Simulation summary

Within PBE+D3, La4InSbS9 (P41212) is found to have a volume per atom of 24.4 Å³ per atom. As measured, La4InSbS9 (P41212) has a volume of 24.90 Å³/atom (293 K, diffraction).
Within HSEsol, pyrite-type RhSe2 (Pa-3) is found to have a volume per atom of 17.5 Å³ per atom. As measured, it has a volume of 17.84 Å³/atom (diffraction).
Within optB86b-vdW, LiEuPSe4 (Ama2) is found to have a volume per atom of 24.8 Å³ per atom.
Within PBEsol, rock salt EuSe is found to have a volume per atom of 26.6 Å³ per atom. In experiments on it, the volume is 29.66 Å³/atom (diffraction).
Tl4CdI6 (P4/mnc) was studied in PBEsol, where its volume per atom equals 35.4 Å³ per atom. Experimentally, Tl4CdI6 (P4/mnc) has a volume of 37.19 Å³/atom (293 K, diffraction).
Within r2SCAN+rVV10, phenakite-type Li2BeF4 is found to have a volume per atom of 10.6 Å³ per atom. Measurements on it find a volume of 10.82 Å³/atom (diffraction).
Within PBE+D3, HfMo2 (Fd-3m) is found to have a volume per atom of 17.6 Å³ per atom. Measurements on HfMo2 (Fd-3m) find a volume of 18.13 Å³/atom (diffraction).
orthorhombic Ni4B3 was studied in LDA, where its volume per atom equals 7.9 Å³ per atom. As measured, it has a volume of 8.36 Å³/atom (diffraction).
CaC2-type KO2 was studied in AM05, where its volume per atom equals 17.2 Å³ per atom. When KO2 (I4/mmm) is measured, the volume is 18.16 Å³/atom (diffraction).
Within rev-vdW-DF2, Li2ZnSnSe4 (Pc) is found to have a volume per atom of 24.9 Å³ per atom. When it is measured, the volume is 24.45 Å³/atom (296 K, diffraction).
inverse perovskite LiBaF3 was studied in r2SCAN+D3, where its volume per atom equals 12.5 Å³ per atom.
Within vdW-DF2, MnBr2 (P-3m1) is found to have a volume per atom of 29.2 Å³ per atom.
C15 NbCo2 was studied in B3LYP, where its volume per atom equals 14.0 Å³ per atom. As measured, it has a volume of 12.95 Å³/atom (diffraction).
Eu2O2(SO4) (C2/c) was studied in r2SCANh, where its volume per atom equals 12.3 Å³ per atom. Experiment gives it a volume of 12.36 Å³/atom (diffraction).
Within rev-vdW-DF2, CsCdAuS2 (Cmme) is found to have a volume per atom of 27.9 Å³ per atom. As measured, it has a volume of 27.93 Å³/atom (diffraction).
antifluorite Be2C was studied in PET-OMat (a learned potential that was trained on PBE), at its own relaxed structure and not DFT's, where its volume per atom equals 6.8 Å³ per atom. Measurements on Be2C (Fm-3m) find a volume of 6.77 Å³/atom (diffraction).